Calculated properties

At the DFT (r2SCAN) level, gallium iodate (Ga(IO3)3) (#173) shows a calculated bandgap of 3.99 eV. In the lab, Ga(IO3)3 (P63) shows an optical gap of 3.94 eV (at an unstated temperature, by optical measurement).
According to hybrid DFT (HSE06), Hf3TaN2 (#11) has a calculated bandgap of 0.00 eV.
According to DD-r2SCANH with spin-orbit coupling, K2Nb3F9 (#2) has a calculated bandgap of 3.71 eV.
At the hybrid DFT (HSE06) level, In27BiP26 (#216) shows a calculated bandgap of 1.16 eV.
At the r2SCANh level, TlCu15Mo8O32 (#5) shows a calculated bandgap of 2.23 eV.
At the DFT (r2SCAN) level, Ba2HfO4 (#139) shows a calculated bandgap of 3.85 eV.
At the hybrid DFT (HSE06) level, SrSnS3 (#62) shows a calculated bandgap of 1.61 eV.
According to hybrid DFT (HSE06), MgInCrSe4 (Imma) has a calculated bandgap of 1.80 eV.
At the hybrid DFT (HSE06) level, CsNiAsO4 (#148) shows a calculated bandgap of 4.78 eV.
According to hybrid DFT (HSE06), TaGe32Si31 (#215) has a calculated bandgap of 0.64 eV.
At the DD-r2SCANH with spin-orbit coupling level, Ba6CeO8 (Fm-3m) shows a calculated bandgap of 5.26 eV.
At the BEEF-vdW level, Cu2ZrSn (#194) shows a calculated bandgap of 0.00 eV.
According to hybrid DFT (HSE06), Ge8Te7S (R3m) has a calculated bandgap of 0.59 eV.
According to hybrid DFT (HSE06), Y3TaO7 (#20) has a calculated bandgap of 5.18 eV.
At the r2SCANh level, Zn12TiSi5O24 (#1) shows a calculated bandgap of 4.50 eV.
At the GW (G0W0 from r2SCAN) level, A-neodymium oxide (start: r²SCAN) (remark: 4f levels left out) shows a calculated bandgap of 5.79 eV. When it is measured, the band gap is 4.7 eV.
At the r2SCAN+rVV10 level, InAl2N3 (#36) shows a calculated bandgap of 2.74 eV.
According to DFT (r2SCAN), WTc2As12 (#15) has a calculated bandgap of 0.00 eV.
According to DFT (r2SCAN), TmPdSn (#189) (remark: 4f levels left out) has a calculated bandgap of 0.00 eV.
At the GW (G0W0 from r2SCAN) level, AgAlGeSe4 (I-4) (start: r²SCAN) shows a calculated bandgap of 2.62 eV. Experiment gives AgAlGeSe4 (phase not stated) an optical gap of 2.02 eV (298 K).
According to r2SCAN+rVV10, chalcopyrite copper gallium diselenide (#122) has a calculated bandgap of 0.57 eV. Experiment gives it a band gap of 1.68 eV (bulk).
According to hybrid DFT (HSE06), ZnMnS2 (#156) has a calculated bandgap of 3.33 eV.
At the DFT (r2SCAN) level, Y2Co3Ru3B4 (#191) shows a calculated bandgap of 0.00 eV.
According to r2SCANh, Mg16Ti7SnO32 (#5) has a calculated bandgap of 5.00 eV.